half-Heusler ScAuSn [F-43m] | DFT-r2SCAN | volume per atom: 22.5 Å3/atom [expt.: volume = 22.04 Å³/atom (diffraction)]
K3SbS4 [I-43m] | DFT-PBE | volume per atom: 30.4 Å3/atom [expt.: K3SbS4 (Cmc21): volume = 29.12 Å³/atom (diffraction)]
Mo2EuNaO8 [I-4m2, #119] | DFT-r2SCAN | volume per atom: 14.9 Å3/atom
NaMoF4 [C2/c] | DFT-HSE06 | volume per atom: 14.3 Å3/atom
BiPb3O4F [P4mm, #99] | rev-vdW-DF2 | volume per atom: 20.0 Å3/atom
TiN [P6_3/mmc, #194] | DFT-r2SCAN | volume per atom: 9.8 Å3/atom [expt.: TiN (Fm-3m): volume = 9.51 Å³/atom (diffraction)]
RuFe2LiO6 [R3, #146] | r²SCAN+rVV10 | volume per atom: 9.8 Å3/atom
Zn4AgIr3 [Im-3m, #229] | DFT-r2SCAN | volume per atom: 13.8 Å3/atom